Calculations on BaNb<sub>7</sub>O<sub>9</sub> (P4/mmm) with DFT-PBEsol yield a volume of 12.7 Å³/atom. In the lab, BaNb7O9 (P4/mmm) shows a volume of 12.86 Å³/atom (diffraction).